Calculated properties

formula & symmetry & system & experimental value & theory & remark & result \\
\hline
BaSrHf2O6 & No. 225 & - & - & PBE & - & volume 15 Å^3/atom \\
CuSn3O4 & No. 99 & - & - & LAK & - & density of states N(E) averaged over approximately E_F ± 0.2 eV 0.191 states/eV per atom \\
KCuZrS3 & No. 63 & -1% biaxial strain in the (100) plane & - & LDA & - & volume 19 Å^3/atom \\
willemite-II silicon nitride & No. 220 & - & Si3N4 (P63/m): highest zone-centre phonon = 1047 cm⁻¹ (Raman) & GFN1-xTB (tight binding) & without LO-TO splitting & ω_max(Γ) 751 cm^-1 \\